Relaxed structures from a DFT study of interstitial P in PbSe (Fm-3m)

They can include metastable forms and reference structures, such as a clean host or a free molecule. Learned potentials proposed many of the starting structures, and made any amorphous part.

A periodic cell (PPb64Se64, charge +2, atomic moments summing to 0.6 μB), relaxed in r2SCAN+rVV10:
129
Lattice="-12.2813 0 12.2813 0 12.2813 12.2813 -12.2813 12.2813 0" pbc="T T T"
Pb -0.259 3.05 3.034
Pb -6.163 3.081 3.084
Se -3.179 3.071 3.069
Se -6.15 6.128 3.074
Se -9.194 9.124 3.056
Pb -9.258 12.011 3.093
Se -12.21 12.312 3.056
Se -6.15 3.066 6.13
Pb -6.117 6.137 6.146
Se -3.06 6.141 6.14
Pb -12.285 6.159 6.149
Pb -15.331 9.208 6.146
Se -12.258 9.222 6.124
Se -6.128 9.202 6.135
Pb -18.4 12.278 6.145
Se -15.333 12.282 6.127
Pb -12.28 12.298 6.138
Se -9.19 12.318 6.067
Se -9.203 6.155 6.15
Pb -9.192 9.191 6.161
Pb -15.347 15.354 6.162
Se -12.287 15.356 6.16
Pb -9.16 15.323 6.421
Se -9.196 3.058 9.125
Pb -15.346 6.145 9.208
Se -12.268 6.133 9.215
Se -6.138 6.132 9.212
Pb -3.062 6.142 9.206
Pb -9.205 6.165 9.18
Pb -18.402 9.203 9.209
Se -15.343 9.205 9.206
Pb -12.287 9.207 9.194
Se -9.201 9.208 9.202
Pb -6.118 9.202 9.21
Se -3.06 9.206 9.204
Pb -9.207 12.247 9.227
Se -18.413 12.272 9.203
Pb -15.347 12.266 9.204
Se -12.265 12.279 9.197
Se -6.14 12.279 9.201
Pb -3.065 12.263 9.2
Pb -18.384 15.341 9.212
Se -15.338 15.346 9.205
Pb -12.301 15.351 9.214
Se -12.274 18.419 9.211
Se -9.203 15.349 9.334
Pb -6.111 15.344 9.251
Pb -9.323 3.116 12.023
Pb -9.211 9.238 12.243
Se -21.495 12.229 12.211
Se -18.369 15.343 12.25
Se -12.265 3.063 12.3
Se -15.351 6.125 12.282
Se -9.209 6.099 12.318
Pb -18.422 6.15 12.28
Pb -12.305 6.161 12.284
Se -18.416 9.202 12.278
Pb -15.352 9.205 12.265
Se -12.268 9.209 12.272
Se -6.14 9.193 12.282
Pb -3.073 9.201 12.261
Pb -18.425 12.275 12.274
Se -15.344 12.27 12.273
Pb -12.294 12.278 12.259
Se -9.199 12.266 12.252
Pb -6.123 12.253 12.255
Se -3.062 12.279 12.281
Pb -15.348 15.339 12.252
Se -12.247 15.346 12.296
Se -6.128 15.339 12.285
Pb -3.113 15.345 12.258
Pb -9.215 15.352 12.316
Pb -18.411 18.395 12.27
Se -15.349 18.413 12.285
Pb -12.288 18.416 12.265
Se -9.208 18.397 12.302
Se -12.273 21.482 12.273
P -20.72 14.573 14.564
Se -12.289 6.162 15.35
Pb -9.18 6.439 15.314
Pb -18.369 9.207 15.35
Se -15.329 9.203 15.346
Pb -12.292 9.226 15.338
Se -9.193 9.344 15.34
Pb -15.334 12.249 15.343
Se -12.235 12.299 15.334
Pb -9.209 12.328 15.347
Se -6.106 12.278 15.341
Pb -3.095 12.256 15.345
Se -15.247 15.342 15.343
Pb -12.251 15.354 15.341
Pb -15.321 18.446 15.348
Pb -9.198 18.394 15.347
Pb -18.385 21.522 15.348
Se -15.338 21.492 15.346
Pb -12.304 21.466 15.338
Pb -15.349 6.163 15.352
Se -18.35 12.242 15.355
Pb -18.164 15.404 15.439
Se -9.212 15.371 15.369
Se -18.449 18.397 15.355
Se -12.281 18.435 15.354
Se -21.926 15.835 15.817
Pb -15.328 9.206 18.425
Se -12.261 9.214 18.407
Pb -18.387 12.254 18.403
Se -15.329 12.287 18.416
Pb -12.266 12.269 18.406
Se -9.19 12.302 18.382
Se -18.434 15.346 18.417
Pb -15.308 15.351 18.446
Se -12.274 15.358 18.422
Pb -9.197 15.356 18.397
Pb -24.545 18.416 18.411
Se -21.483 18.439 18.441
Pb -18.422 18.439 18.439
Se -15.346 18.416 18.416
Pb -21.475 21.504 18.435
Se -18.408 21.492 18.412
Pb -12.309 15.349 21.448
Pb -12.285 9.203 21.472
Se -12.273 12.283 21.473
Se -15.345 15.345 21.492
Pb -21.491 18.442 21.493
Se -18.416 18.407 21.497
Se -21.483 21.481 21.475
Pb -21.487 24.52 21.468
Pb -12.278 12.249 24.524
Pb -21.493 21.476 24.51

A periodic cell (PPb64Se64, charge -1), relaxed in r2SCAN+rVV10:
129
Lattice="-12.2813 0 12.2813 0 12.2813 12.2813 -12.2813 12.2813 0" pbc="T T T"
Pb -3.066 3.075 0.018
Pb -9.184 9.193 0.01
Pb -12.263 12.284 0.064
Se -3.214 3.067 3.106
Pb -0.247 3.118 3.069
Se -6.1 6.165 3.071
Pb -3.075 6.152 3.09
Se -9.192 9.03 3.096
Pb -12.283 9.194 3.099
Pb -6.112 9.192 3.084
Pb -9.152 11.999 3.057
Se -12.331 12.206 3.115
Pb -15.348 12.264 3.099
Pb -9.194 3.071 6.135
Se -6.134 3.077 6.135
Se -9.187 6.129 6.131
Pb -6.13 6.141 6.142
Pb -18.407 12.292 6.15
Pb -12.252 6.138 6.152
Se -3.05 6.148 6.16
Pb -15.332 9.212 6.165
Se -12.265 9.208 6.178
Pb -9.19 9.199 6.182
Se -6.115 9.216 6.154
Pb -3.052 9.214 6.163
Se -9.196 12.216 6.242
Se -15.336 12.278 6.179
Pb -12.25 12.3 6.163
Pb -6.153 12.286 6.163
Pb -15.342 15.357 6.188
Se -12.327 15.351 6.247
Pb -12.27 18.399 6.168
Pb -9.159 15.4 6.423
Se -9.163 3.094 9.063
Pb -12.243 3.076 9.231
Pb -15.322 6.145 9.225
Se -12.254 6.144 9.239
Pb -9.181 6.146 9.208
Se -6.102 6.159 9.213
Pb -18.395 9.221 9.219
Se -15.324 9.217 9.235
Pb -12.255 9.217 9.24
Se -9.182 9.22 9.231
Pb -6.112 9.22 9.223
Se -3.039 9.219 9.234
Pb -21.463 12.298 9.225
Se -18.395 12.288 9.232
Pb -15.324 12.288 9.241
Se -6.107 12.293 9.236
Pb -18.392 15.361 9.215
Se -15.319 15.359 9.239
Pb -15.325 18.428 9.228
Se -12.249 18.432 9.242
Se -12.26 12.278 9.255
Pb -9.184 12.272 9.252
Pb -12.273 15.357 9.254
Se -9.187 15.354 9.392
Pb -9.196 3.058 12.186
Se -9.166 6.231 12.22
Se -18.31 15.374 12.219
Pb -18.391 6.149 12.28
Pb -12.234 6.147 12.299
Se -15.31 6.151 12.301
Se -18.389 9.228 12.294
Pb -15.322 9.219 12.305
Se -12.255 9.217 12.314
Pb -9.184 9.232 12.299
Se -6.104 9.231 12.289
Se -21.464 12.293 12.343
Pb -18.392 12.311 12.295
Se -15.319 12.285 12.315
Pb -12.248 12.293 12.32
Se -9.183 12.313 12.335
Pb -6.126 12.298 12.312
Se -3.043 12.289 12.307
Pb -15.313 15.356 12.304
Se -12.228 15.355 12.335
Se -6.089 15.374 12.276
Pb -18.404 18.42 12.29
Se -15.307 18.437 12.295
Pb -12.248 18.419 12.315
Se -9.166 18.451 12.278
Pb -15.325 21.499 12.304
Se -12.251 21.495 12.307
Se -12.243 3.075 12.351
Pb -9.185 15.358 12.364
P -20.831 16.007 14.731
Se -18.32 18.508 15.348
Se -12.252 6.117 15.38
Pb -9.21 6.271 15.368
Se -15.324 9.22 15.375
Pb -12.254 9.225 15.379
Se -9.175 9.389 15.36
Se -18.431 12.291 15.374
Pb -15.323 12.293 15.38
Se -12.289 12.253 15.4
Pb -9.196 12.317 15.382
Se -6.143 12.31 15.375
Pb -18.287 15.339 15.365
Pb -12.232 15.349 15.388
Se -15.165 15.369 15.365
Se -9.178 15.36 15.365
Pb -6.181 15.354 15.366
Pb -15.314 18.423 15.37
Se -12.229 18.402 15.38
Pb -9.194 18.355 15.364
Pb -18.401 21.514 15.363
Se -15.329 21.495 15.376
Se -22.101 14.712 15.999
Se -18.429 15.359 18.428
Pb -15.319 15.356 18.436
Se -21.471 18.407 18.428
Pb -18.398 18.429 18.397
Se -15.327 18.423 18.447
Pb -21.47 21.511 18.43
Se -18.402 21.5 18.44
Se -12.26 9.206 18.453
Se -15.339 12.283 18.453
Pb -12.27 12.28 18.463
Se -9.2 12.261 18.48
Se -12.288 15.344 18.488
Pb -15.325 12.29 21.522
Se -12.253 12.285 21.538
Pb -18.385 15.36 21.525
Se -15.315 15.359 21.515
Pb -21.464 18.441 21.525
Se -18.389 18.435 21.497
Pb -24.533 21.498 21.522
Se -21.463 21.506 21.507

A periodic cell (PPb64Se64, charge +3), relaxed in r2SCAN+rVV10:
129
Lattice="-12.2813 0 12.2813 0 12.2813 12.2813 -12.2813 12.2813 0" pbc="T T T"
Se -2.709 3.167 3.01
Se -12.376 12.008 2.975
Pb -9.182 6.117 3.104
Se -6.139 6.127 3.091
Se -9.162 9.192 3.089
Pb -11.232 14.35 4.121
Pb -9.147 3.064 6.205
Se -6.156 3.074 6.166
Pb -12.247 6.115 6.174
Se -9.199 6.133 6.153
Pb -6.13 6.138 6.188
Se -3.06 6.151 6.156
Pb -15.352 9.199 6.181
Se -12.261 9.192 6.191
Pb -9.147 9.221 6.204
Se -6.11 9.208 6.162
Pb -3.033 9.226 6.192
Pb -6.118 12.249 6.201
Pb -18.4 12.282 6.171
Se -15.312 12.28 6.165
Se -9.177 12.272 6.173
Pb -15.326 15.375 6.262
Pb -12.276 18.417 6.271
Pb -12.33 12.086 6.375
Se -12.399 15.483 6.456
Se -9.185 3.074 9.195
Se -12.261 6.126 9.216
Pb -9.164 6.138 9.221
Se -6.117 6.139 9.235
Pb -15.353 6.173 9.226
Pb -18.397 9.22 9.235
Se -15.322 9.212 9.239
Se -9.188 9.208 9.241
Pb -6.111 9.213 9.24
Se -3.042 9.208 9.24
Pb -9.15 12.249 9.232
Pb -21.46 12.281 9.232
Se -18.403 12.284 9.228
Se -6.113 12.286 9.238
Pb -3.039 12.259 9.227
Pb -18.412 15.347 9.22
Se -15.34 15.352 9.242
Pb -15.339 18.439 9.239
Se -12.258 18.432 9.244
Pb -12.249 9.197 9.26
Pb -15.359 12.274 9.253
Se -12.264 12.264 9.268
Pb -6.1 15.347 9.252
Se -9.17 15.36 9.258
Pb -12.258 15.349 9.357
Pb -12.264 6.284 12.166
Se -15.34 6.146 12.296
Se -9.198 6.15 12.292
Pb -18.409 6.173 12.279
Pb -21.453 9.199 12.278
Se -18.395 9.211 12.309
Pb -15.352 9.225 12.282
Se -12.256 9.223 12.336
Pb -9.16 9.225 12.316
Se -6.113 9.208 12.308
Se -21.47 12.28 12.32
Pb -18.383 12.273 12.272
Se -15.323 12.293 12.313
Pb -12.249 12.282 12.346
Se -9.198 12.291 12.315
Pb -6.126 12.258 12.312
Se -3.056 12.287 12.296
Pb -9.191 15.344 12.339
Pb -21.377 15.372 12.306
Se -18.396 15.352 12.292
Pb -15.33 15.355 12.307
Se -6.134 15.354 12.318
Pb -18.395 18.44 12.292
Se -15.326 18.415 12.31
Pb -12.261 18.416 12.321
Se -9.205 18.415 12.311
Pb -15.342 21.492 12.293
Se -12.253 21.488 12.312
Pb -12.276 24.467 12.323
Se -12.247 15.339 12.444
Se -12.348 3.166 12.647
P -12.818 3.634 14.819
Se -21.18 15.482 15.233
Se -12.357 5.814 15.281
Pb -21.261 12.086 15.299
Pb -15.471 6.285 15.371
Pb -18.375 9.199 15.382
Se -15.298 9.225 15.378
Se -9.182 9.239 15.377
Pb -12.247 9.291 15.388
Se -12.257 12.171 15.377
Pb -9.133 12.238 15.388
Se -18.367 12.265 15.368
Pb -15.29 12.283 15.387
Se -6.137 12.282 15.374
Pb -18.279 15.35 15.376
Se -15.196 15.338 15.39
Pb -12.241 15.338 15.399
Se -9.072 15.357 15.368
Pb -6.189 15.351 15.375
Se -12.251 18.303 15.385
Pb -21.367 18.417 15.357
Se -18.392 18.432 15.375
Pb -15.314 18.416 15.376
Pb -12.245 21.383 15.391
Pb -18.403 21.504 15.38
Se -15.321 21.488 15.381
Pb -15.312 24.468 15.357
Se -15.318 12.292 18.437
Pb -15.293 15.348 18.445
Se -21.47 18.408 18.446
Se -15.323 18.416 18.431
Se -18.4 21.498 18.445
Se -12.255 9.24 18.453
Pb -12.244 12.238 18.501
Se -9.176 12.272 18.456
Se -18.376 15.359 18.463
Pb -18.382 18.459 18.455
Pb -21.456 21.501 18.456
Se -12.264 15.355 18.565
Pb -21.26 15.433 18.656
Pb -12.256 15.35 21.446
Se -12.258 12.281 21.498
Se -15.312 15.354 21.503
Se -18.399 18.419 21.515
Pb -21.46 18.459 21.532
Pb -24.531 21.502 21.513
Se -21.468 21.498 21.513
Pb -15.47 15.359 24.448

A periodic cell (PPb64Se64, charge -1), relaxed in r2SCAN+rVV10 with forces of up to 0.11 eV/Å left:
129
Lattice="-12.2813 0 12.2813 0 12.2813 12.2813 -12.2813 12.2813 0" pbc="T T T"
Pb -3.083 3.079 0.022
Pb -3.085 0.075 3.074
Pb -6.083 3.069 3.054
Se -3.085 3.064 3.073
Pb -0.033 3.076 3.073
Se -6.12 6.101 3.063
Pb -3.065 6.098 3.051
Pb -9.195 6.157 3.059
Pb -12.263 9.229 3.067
Se -9.218 9.207 3.065
Pb -6.152 9.19 3.066
Se -12.319 12.306 3.064
Pb -9.244 12.283 3.073
Pb -9.187 3.064 6.144
Pb -3.065 3.066 6.072
Se -9.215 6.13 6.135
Pb -6.128 6.119 6.117
Se -3.074 6.099 6.108
Pb -0.014 6.13 6.122
Pb -15.361 9.235 6.14
Se -12.294 9.208 6.137
Pb -9.219 9.204 6.138
Se -6.159 9.183 6.144
Pb -3.081 9.19 6.14
Pb -12.307 12.287 6.129
Se -9.239 12.264 6.149
Pb -6.151 12.282 6.138
Se -12.313 15.35 6.113
Pb -9.234 15.342 6.133
Se -6.167 3.041 6.157
Se -15.381 12.255 6.17
Se -15.353 15.36 9.046
Se -9.223 3.063 9.212
Pb -6.154 3.065 9.177
Se -12.281 6.143 9.188
Pb -9.213 6.13 9.2
Se -6.147 6.131 9.204
Pb -3.072 6.158 9.184
Se -15.362 9.201 9.212
Pb -12.294 9.209 9.205
Se -9.224 9.199 9.209
Pb -6.153 9.206 9.205
Se -3.08 9.207 9.206
Pb -0.009 9.207 9.206
Se -18.439 12.265 9.225
Pb -15.369 12.271 9.192
Se -12.298 12.278 9.208
Pb -9.225 12.268 9.214
Se -6.164 12.265 9.225
Pb -3.088 12.283 9.23
Pb -12.271 15.349 9.194
Se -9.217 15.345 9.205
Pb -6.146 15.343 9.221
Se -12.275 18.426 9.194
Pb -15.398 15.296 12.021
Se -12.255 3.086 12.246
Se -15.341 6.164 12.229
Pb -3.079 9.23 12.25
Se -12.212 15.353 12.202
Se -15.346 18.493 12.196
Pb -9.237 3.066 12.289
Pb -12.27 6.148 12.261
Se -9.199 6.143 12.268
Se -18.427 9.206 12.275
Pb -15.362 9.192 12.292
Se -12.286 9.223 12.273
Pb -9.217 9.209 12.277
Se -6.15 9.208 12.28
Se -21.504 12.28 12.279
Pb -18.446 12.278 12.313
Se -15.36 12.303 12.3
Pb -12.29 12.307 12.28
Se -9.221 12.278 12.284
Pb -6.141 12.286 12.294
Se -3.078 12.308 12.307
Pb -0.026 12.29 12.294
Se -18.397 15.348 12.282
Pb -9.203 15.35 12.26
Se -6.123 15.347 12.3
Pb -18.389 18.418 12.266
Pb -12.294 18.4 12.283
Se -9.207 18.427 12.262
Pb -6.135 18.411 12.281
Se -12.282 21.501 12.269
Pb -9.219 21.489 12.275
Se -14.738 16.02 14.723
Pb -9.22 6.126 15.339
Se -12.241 6.164 15.328
Pb -12.304 9.191 15.349
Se -9.225 9.202 15.346
Pb -6.154 9.236 15.345
Pb -15.359 12.132 15.346
Se -12.313 12.305 15.35
Pb -18.527 15.371 15.338
Se -9.058 15.359 15.342
Se -18.378 18.407 15.347
Se -12.205 18.492 15.335
Se -15.352 21.688 15.339
Se -15.375 9.021 15.361
Se -18.516 12.196 15.369
Pb -9.203 12.27 15.356
Se -6.182 12.256 15.369
Se -21.667 15.328 15.356
Pb -12.034 15.297 15.39
Pb -15.385 18.724 15.372
P -15.991 14.681 15.98
Se -12.29 9.208 18.413
Pb -9.225 9.198 18.416
Pb -12.327 12.277 18.433
Se -9.241 12.266 18.425
Pb -6.165 12.272 18.431
Se -12.293 15.349 18.387
Se -21.496 18.412 18.409
Pb -18.425 18.39 18.412
Se -15.355 18.407 18.371
Pb -12.277 18.417 18.381
Se -18.437 21.471 18.421
Se -15.378 12.195 18.504
Se -18.513 15.331 18.504
Pb -15.351 15.368 18.519
Se -12.293 12.281 21.491
Pb -9.23 12.279 21.499
Pb -12.301 15.348 21.508
Pb -21.496 18.421 21.482
Se -18.422 18.412 21.483
Pb -15.353 18.406 21.486
Se -21.501 21.491 21.486
Pb -18.43 21.48 21.491
Se -15.368 15.327 21.658

A periodic cell (PPb27Se27, charge -1), relaxed in r2SCAN+rVV10:
55
Lattice="9.2109 0 -9.2109 0 9.2109 -9.2109 9.2109 9.2109 0" pbc="T T T"
Pb 12.309 12.295 -18.385
Pb 9.407 12.235 -15.417
Pb 15.345 12.309 -15.355
Se 9.361 9.11 -15.317
Se 12.445 12.338 -15.275
Pb 12.308 15.333 -15.318
Se 15.426 15.347 -15.276
Se 15.364 12.241 -12.37
Pb 12.264 6.134 -12.267
Pb 9.145 9.191 -12.338
Pb 15.292 9.19 -12.314
Pb 9.196 15.295 -12.288
Pb 15.348 15.347 -12.275
Se 9.237 6.107 -12.248
Se 12.298 9.204 -12.179
Se 9.297 12.243 -12.182
Pb 12.234 12.273 -12.238
Se 12.301 15.35 -12.212
Se 6.168 9.112 -12.126
Pb 6.069 12.229 -12.093
Pb 15.428 12.271 -9.463
Se 9.276 3.073 -9.215
Pb 3.1 6.12 -9.175
Pb 9.222 6.13 -9.221
Se 6.208 6.199 -9.173
Pb 6.12 9.189 -9.201
Se 9.31 9.2 -9.188
Pb 12.257 9.227 -9.229
Se 15.469 9.258 -9.225
Pb 9.248 12.268 -9.248
Se 12.314 12.326 -9.186
Pb 6.169 15.331 -9.183
Se 9.28 15.347 -9.187
Se 12.347 6.174 -9.146
Se 3.146 9.245 -9.134
Se 6.223 12.336 -9.054
Se 5.564 3.484 -6.696
Pb 15.212 9.167 -6.272
Pb 3.074 9.191 -6.155
Pb 9.173 9.189 -6.19
Pb 0.002 6.135 -6.137
Se 9.275 6.096 -6.12
Se 3.107 6.201 -6.075
Pb 6.206 6.267 -6.075
Se 6.216 9.245 -6.059
Se 9.108 12.236 -6.116
Pb 12.011 12.268 -6.053
Se 12.26 9.259 -6.021
P 6.927 2.376 -5.364
Pb 12.237 9.185 -3.06
Pb 9.166 12.234 -3.108
Se 3.056 3.077 -3.005
Se 6.157 6.096 -3.008
Se 9.251 9.157 -3.022
Pb 9.216 9.181 -0.034

A periodic cell (PPb64Se64, charge -1), relaxed in r2SCAN+rVV10:
129
Lattice="-12.2813 0 12.2813 0 12.2813 12.2813 -12.2813 12.2813 0" pbc="T T T"
Pb -6.131 3.101 3.062
Se -3.053 3.073 3.072
Se -6.129 6.148 3.085
Pb -9.201 6.159 3.086
Pb -12.278 9.228 3.073
Se -9.202 9.232 3.091
Pb -6.133 9.223 3.089
Se -12.259 12.293 3.09
Pb -3.075 3.085 6.139
Se -6.127 3.16 6.085
Pb -12.265 6.156 6.15
Se -9.2 6.175 6.15
Pb -6.126 6.173 6.13
Se -3.048 6.154 6.148
Se -12.261 9.23 6.148
Se -15.352 12.292 6.14
Se -9.209 12.314 6.139
Pb -9.185 3.077 6.164
Pb -15.34 9.214 6.154
Pb -9.191 9.234 6.16
Se -6.122 9.253 6.174
Pb -12.251 12.3 6.163
Pb -6.132 12.304 6.172
Se -12.274 15.369 6.152
Se -19.038 12.896 8.595
Pb -12.29 3.096 9.219
Se -9.265 3.16 9.222
Pb -6.118 3.323 9.232
Se -12.267 6.145 9.221
Pb -9.222 6.172 9.225
Pb -3.058 6.155 9.212
Se -6.136 6.301 9.216
Se -15.259 9.126 9.229
Pb -12.263 9.219 9.219
Se -3.037 9.192 9.226
Pb -0.015 9.21 9.215
Se -9.178 9.252 9.23
Pb -6.137 9.273 9.213
Pb -15.214 12.295 9.185
Se -12.101 12.278 9.245
Pb -9.177 12.305 9.217
Se -6.123 12.274 9.227
Pb -3.127 12.276 9.216
Se -15.372 15.338 9.217
Pb -12.265 15.344 9.221
Pb -6.136 15.333 9.216
Se -9.226 15.392 9.216
Se -12.261 18.422 9.221
P -17.748 11.632 9.879
Pb -6.135 12.28 12.223
Se -12.279 3.071 12.297
Pb -9.212 3.085 12.274
Se -15.338 6.125 12.295
Pb -12.284 6.148 12.288
Se -9.205 6.155 12.302
Pb -6.141 6.155 12.293
Pb -21.481 9.215 12.293
Pb -15.366 9.214 12.268
Se -12.267 9.206 12.304
Pb -9.209 9.232 12.283
Se -6.127 9.193 12.316
Pb -3.08 9.197 12.274
Se -21.492 12.292 12.279
Pb -12.264 12.281 12.29
Se -9.171 12.292 12.271
Se -3.053 12.271 12.297
Pb -0.026 12.28 12.291
Se -18.414 15.339 12.259
Pb -15.355 15.312 12.278
Se -6.135 15.322 12.276
Pb -3.08 15.346 12.272
Se -12.274 15.357 12.291
Pb -9.202 15.351 12.289
Se -15.346 18.405 12.287
Pb -12.285 18.421 12.286
Se -9.211 18.429 12.296
Pb -6.14 18.408 12.286
Se -12.265 21.491 12.295
Se -18.405 9.127 12.375
Pb -18.446 12.292 12.413
Se -15.264 12.267 12.369
Se -6.136 12.296 15.202
Pb -6.136 9.214 15.337
Pb -9.222 12.302 15.349
Pb -3.058 12.283 15.324
Pb -15.346 18.423 15.35
Pb -15.343 6.15 15.35
Se -12.27 6.152 15.362
Se -15.329 9.207 15.367
Pb -12.277 9.224 15.356
Se -9.196 9.227 15.369
Pb -21.467 12.303 15.38
Pb -15.34 12.283 15.368
Se -12.264 12.293 15.367
Pb -18.41 15.347 15.366
Pb -24.547 15.361 15.365
Se -21.479 15.37 15.357
Se -15.34 15.358 15.358
Pb -12.27 15.365 15.361
Se -9.205 15.377 15.357
Pb -21.48 18.441 15.369
Se -18.41 18.425 15.372
Se -12.269 18.434 15.363
Se -15.337 21.493 15.369
Se -18.385 12.28 15.528
Pb -6.079 12.261 18.166
Pb -15.349 9.232 18.424
Se -12.264 9.225 18.437
Pb -9.199 9.268 18.434
Pb -12.281 12.299 18.408
Se -9.262 12.312 18.367
Pb -15.343 15.35 18.431
Pb -21.478 15.387 18.434
Se -18.415 15.393 18.405
Se -12.274 15.375 18.426
Pb -24.544 18.439 18.432
Pb -18.406 18.431 18.441
Se -15.336 18.429 18.422
Se -21.474 18.458 18.439
Se -18.399 21.542 18.444
Se -15.358 12.293 18.462
Se -12.43 12.292 21.494
Se -15.356 15.319 21.497
Se -18.395 18.263 21.518
Pb -21.474 18.428 21.507
Pb -15.347 18.406 21.494
Pb -18.422 21.379 21.493
Se -21.471 21.539 21.515
Pb -9.468 12.257 21.553

A periodic cell (PPb27Se27, charge +1), relaxed in r2SCAN+rVV10 with forces of up to 0.24 eV/Å left:
55
Lattice="9.2109 0 -9.2109 0 9.2109 -9.2109 9.2109 9.2109 0" pbc="T T T"
Pb 14.774 12.613 -15.921
Se 15.322 15.415 -15.379
Pb 9.173 6.249 -15.295
Pb 12.232 9.156 -15.323
Se 9.133 9.257 -15.289
Se 11.974 12.223 -15.183
Se 6.202 9.269 -12.355
Se 15.407 12.467 -12.354
Pb 6.2 6.263 -12.318
Se 9.267 6.092 -12.225
Pb 3.127 9.136 -12.231
Pb 9.262 9.174 -12.231
Se 12.336 9.176 -12.24
Se 9.283 12.236 -12.201
Pb 12.274 12.232 -12.228
Pb 9.298 15.34 -12.195
Se 12.335 15.313 -12.242
Se 6.319 12.226 -9.502
Se 6.184 6.104 -9.26
Pb 6.169 9.16 -9.257
Se 15.401 9.171 -9.274
Pb 6.177 3.037 -9.199
Pb 3.115 6.103 -9.169
Pb 9.251 6.147 -9.162
Se 12.323 6.098 -9.17
Pb 0.051 9.135 -9.156
Se 3.107 9.194 -9.177
Se 9.254 9.177 -9.155
Pb 12.309 9.164 -9.19
Pb 3.078 12.236 -9.202
Pb 9.265 12.234 -9.207
Se 12.341 12.25 -9.161
Se 9.252 15.314 -9.157
Se 9.309 3.039 -9.121
Se 5.994 3.039 -6.266
Se 5.997 9.061 -6.28
Pb 6.076 6.149 -6.206
Pb 15.308 9.218 -6.179
Pb 3.072 3.035 -6.107
Se 3.017 6.104 -6.099
Se 9.164 6.188 -6.084
Pb 12.186 6.169 -6.085
Pb 9.177 9.135 -6.065
Se 12.209 9.171 -6.093
Se 9.116 12.442 -6.072
Pb 9.096 3.068 -6.046
P 7.245 11.465 -4.998
Pb 6.232 3.074 -3.173
Se 6.2 6.195 -3.117
Pb 6.225 9.136 -3.104
Se 3.156 3.038 -2.976
Pb 3.121 6.146 -3.03
Se 9.325 9.114 -2.957
Pb 0.247 3.045 -2.828
Pb 6.196 6.168 -0.094

A periodic cell (PPb27Se27, charge +3), relaxed in r2SCAN+rVV10 with forces of up to 0.17 eV/Å left:
55
Lattice="9.2109 0 -9.2109 0 9.2109 -9.2109 9.2109 9.2109 0" pbc="T T T"
Pb 15.328 15.329 -18.396
Pb 9.187 6.173 -15.358
Se 9.188 9.241 -15.373
Pb 6.203 9.237 -15.269
Se 12.3 12.403 -15.324
Pb 15.39 12.359 -15.296
Pb 12.288 15.35 -15.279
Se 15.328 15.402 -15.35
Pb 12.466 9.171 -15.08
Pb 9.084 9.223 -12.388
Pb 12.204 6.111 -12.301
Se 9.145 6.188 -12.313
Se 12.171 9.213 -12.26
Pb 15.268 9.23 -12.254
Se 9.144 12.288 -12.309
Pb 12.237 12.346 -12.313
Se 15.269 12.28 -12.259
Pb 18.347 12.358 -12.323
Se 12.203 15.371 -12.279
Pb 15.289 15.368 -12.25
Se 6.036 9.226 -12.235
Se 3.363 8.718 -9.566
Pb 18.102 9.169 -9.438
Se 9.124 3.164 -9.274
Pb 9.095 6.13 -9.253
Se 9.261 9.283 -9.25
Se 9.206 15.47 -9.251
Pb 6.147 3.157 -9.193
Pb 12.263 3.289 -9.186
Se 6.084 6.17 -9.196
Se 12.24 6.198 -9.233
Pb 12.233 9.19 -9.22
Se 15.275 9.223 -9.166
Se 12.218 12.139 -9.208
Se 6.035 12.26 -9.192
Pb 9.149 12.304 -9.237
Pb 12.194 15.059 -9.17
Pb 6.323 9.252 -9.148
P 2.12 9.925 -8.309
Se 12.278 9.301 -6.253
Pb 9.217 3.111 -6.154
Se 9.205 6.201 -6.194
Se 3.055 6.278 -6.192
Pb 9.234 9.238 -6.202
Se 9.227 12.293 -6.206
Pb 3.097 3.114 -6.085
Se 6.121 3.084 -6.132
Pb 6.176 6.113 -6.111
Se 6.156 9.241 -6.125
Pb 12.182 9.237 -3.302
Pb 6.101 3.095 -3.058
Pb 9.139 6.105 -3.141
Se 9.131 9.244 -3.127
Se 2.99 3.042 -3.013
Se 6.051 6.183 -3.05

A periodic cell (PPb27Se27, charge +3), relaxed in r2SCAN+rVV10 with forces of up to 0.16 eV/Å left:
55
Lattice="9.2109 0 -9.2109 0 9.2109 -9.2109 9.2109 9.2109 0" pbc="T T T"
Pb 9.176 9.224 -18.347
Pb 12.08 9.212 -15.388
Se 12.319 12.279 -15.356
Pb 15.392 12.617 -15.383
Se 15.378 15.536 -15.372
Pb 9.243 6.169 -15.307
Se 9.133 9.162 -15.316
Pb 9.287 12.331 -15.3
Pb 12.28 6.142 -12.268
Se 9.231 6.177 -12.252
Pb 3.109 9.234 -12.271
Se 12.348 9.237 -12.328
Se 6.195 9.256 -12.306
Pb 12.301 12.313 -12.285
Se 15.383 12.295 -12.295
Se 12.319 15.395 -12.3
Pb 9.25 3.158 -12.181
Pb 6.147 6.114 -12.237
Pb 9.29 9.238 -12.17
Se 9.224 12.281 -12.246
Pb 9.242 15.331 -12.218
Pb 15.405 9.219 -12.034
Pb 5.943 9.266 -9.474
Pb 12.19 9.217 -9.266
Pb 15.308 12.315 -9.274
Se 9.175 3.051 -9.155
Pb 12.22 3.126 -9.23
Se 6.078 6.05 -9.244
Pb 9.184 6.139 -9.175
Se 12.263 6.157 -9.212
Se 3.028 9.213 -9.215
Se 9.207 9.23 -9.194
Se 6.113 12.178 -9.159
Pb 9.198 12.293 -9.185
Se 12.265 12.261 -9.203
Pb 12.212 15.315 -9.249
Se 15.329 9.15 -9.086
Se 9.149 15.384 -9.138
P 7.139 8.539 -7.021
Se 3.135 6.198 -6.151
Se 12.329 9.238 -6.186
Pb 6.168 0.06 -6.129
Pb 3.066 3.137 -6.146
Se 6.144 3.059 -6.122
Pb 6.122 5.954 -6.149
Se 9.258 6.054 -6.074
Pb 12.232 6.106 -6.138
Se 9.18 12.199 -6.088
Pb 9.537 9.345 -5.858
Se 5.855 9.719 -5.776
Se 3.111 3.067 -3.085
Se 6.171 6.217 -3.138
Pb 6.162 3.152 -3.037
Se 9.225 9.233 -3.002
Pb 6.093 6.132 -0.041
